According to DFT-r2SCAN, Ga2Ti2O7 (space group I4/m, no. 87) has a mass per unit volume of 4.65 g/cm^3, a ΔE vs. competing phases of 12 meV/atom and a cohesive energy of 5.93 eV/atom.
At the HSE06+D3 level, TeO2 (space group P21/c) shows a computed direct gap Eg^dir of 3.41 eV, a mass per unit volume of 5.86 g/cm^3 and a ΔE vs. competing phases of 8 meV/atom. Measurements on TeO2 (alpha-TeO2 (paratellurite), P41212) find a smallest direct gap of 3.79 eV (powder, diffuse reflectance spectroscopy). Measurements on TeO2 (α (paratellurite), P41212) find a density of 6 g/cm³ (single crystal).
At the r2SCAN+D4 level, Ho3N2 (space group P-3m1, no. 164) shows a B0 of 112 GPa.
According to DFT-r2SCAN, Tl2AgGa3Al4S12 (space group P1) has a computed band-gap energy of 2.36 eV.
According to r2SCAN+rVV10, the (12-32) Pb3SnGe4Te8 surface (space group R3m, no. 160) has a surface energy σ of 0.40 J m⁻².
At the DFT-r2SCAN level, Be2AsN3 (space group Imm2, no. 44) shows a B0 of 206 GPa.
According to DFT-PBEsol, ordered In0.8Ga0.2Pb (space group P4/mmm, no. 123) has a B0 of 47 GPa.
According to r2SCAN+rVV10, the (10-1) surface of (NO)F·4HF (space group Cc) has a surface energy σ of 0.25 J m⁻².
According to G0W0 from r2SCAN, Ca3Ta2Si (space group P4/nmm) (start: r²SCAN) has a G0W0 quasiparticle lifetime of electrons 2 eV above the Fermi level of 3.9 fs, a G0W0 electron inelastic mean free path at 2 eV of 0.9 nm, a quasihole lifetime at 2 eV from one-shot GW of 3.0 fs, a G0W0 hole inelastic mean free path at 2 eV of 1.1 nm and a G0W0 electron inelastic mean free path at 5 eV of 0.2 nm.
According to r2SCAN+rVV10, the (11-20) SiSF8 surface (space group R3m, no. 160) has a surface energy σ of 0.07 J m⁻².
At the DFT-r2SCAN level, the (110) cubic strontium hafnate surface (space group Pm-3m, no. 221) shows a surface energy σ of 1.35 J m⁻².
According to DFT-r2SCAN, Heusler Ru2TiSn (temperature: 300) has a lattice thermal conductivity along the c axis at 300 K (BTE, r2SCAN) of 19.81 W/(m·K) and a lattice thermal conductivity enhancement on isotopic purification at 300 K (r2SCAN) of 23.2 %.
At the DFT-r2SCAN level, the (110) Sr3NdO4 surface (space group Pm-3m, no. 221) shows a surface energy σ of 0.85 J m⁻².
At the optB86b-vdW level, LaMgSb2 (space group Pbcm) shows a ΔE vs. competing phases of 13 meV/atom and an electronic density of states at the Fermi level N(EF) of 0.19 per eV per atom.
According to DFT-r2SCAN, Ti2Ta2O9 (space group Pmmn, no. 59) has a magnetization M of 0.00 μ_B/atom.
According to DFT-r2SCAN, Gd2W3O12 (gadolinium tungstate) (space group P213, no. 198) has a heat of formation of -2.80 eV/atom. As measured, Gd2W3O12 (C2/c) has a formation enthalpy of -4607 kJ/mol (298 K).
At the HSE06, on the structure from r2SCAN+U, of the electrons alone, at long wavelengths level, La3BeTiS7 (space group P63, no. 173) shows a real part of the refractive index of 2.541 and a birefringence Δn of 0.079.
According to DFT-r2SCAN, RhBO3 (space group R-3c, no. 167) has a B0 of 231 GPa.
According to DFT-r2SCAN, BaLuYTiO6 (space group Pc, no. 7) has an average volume per atom of 13.2 Å³/atom.
At the DFT-r2SCAN level, the (-111) MgNi3O7 surface (space group P-1, no. 2) (no spin) (remark: may be polar) shows a surface energy σ of 1.08 J m⁻².
According to Boltzmann equation in PET-MAD, on a structure that the potential relaxed and DFT didn't, Li2HfP2 (space group P-3m1, no. 164) (temperature: 300, grain: 50) has an average phonon broadening relative to mode frequency at 300 K from the BTE with a machine-learning force field of 1.26 %, a relative coherence contribution to the lattice thermal conductivity at 300 K (BTE, machine-learned potential) of 1.42 %, a MLIP-BTE ratio of four-phonon to total scattering for heat-conducting modes at T = 300 K of 5.9 % and a mean free path above which phonons carry half of the heat at 300 K (Boltzmann transport, machine-learned potential) of 69.7 nm.
According to DFT-r2SCAN, the (110) CdTiN2 surface (space group Pna21, no. 33) has an E_vac − E_VBM of 4.51 eV.
At the DFT-r2SCAN level, ScAl16N17 (space group Cmc21) shows a heat of formation of -1.64 eV/atom.
According to HSE06+D3, zinc-blende technetium mononitride has a magnetization M of 0.00 μ_B/atom.